{"formula": "RaIn2H6", "sg": "R3m", "xc": "PBEsol", "average volume per atom [Å^3/atom]": 19.4}
{"formula": "CdHgC4N4Se3S", "sg": "P1", "xc": "r²SCAN", "average volume per atom [Å^3/atom]": 22.4}
{"formula": "In3Sn2GeSb3", "sg": "R3", "xc": "vdW-DF3-opt1", "average volume per atom [Å^3/atom]": 27.7}
{"formula": "Pb2HgSe2Te", "sg": "P-3m1", "xc": "r²SCAN", "average volume per atom [Å^3/atom]": 29.0}
{"formula": "BaNiCu", "sg": "P-6m2", "xc": "r²SCAN", "average volume per atom [Å^3/atom]": 23.0}
{"formula": "ZnSnF6", "sg": "R-3", "measured": "volume 13.55 Å³/atom (diffraction)", "xc": "r2SCAN+rVV10", "remark": "doubtful: it relaxed to a cell whose proportions differ from the given one's by over 8%", "average volume per atom [Å^3/atom]": 12.7}
{"formula": "ordered Cs1.5K0.5LiP", "sg": "Pm", "xc": "PET-OMat-S+D3(BJ) (machine-learned potential)", "average volume per atom [Å^3/atom]": 32.5}
{"formula": "Ni2RhAl", "sg": "P4/mmm", "xc": "PET-OMat-S (machine-learned potential)", "average volume per atom [Å^3/atom]": 12.2}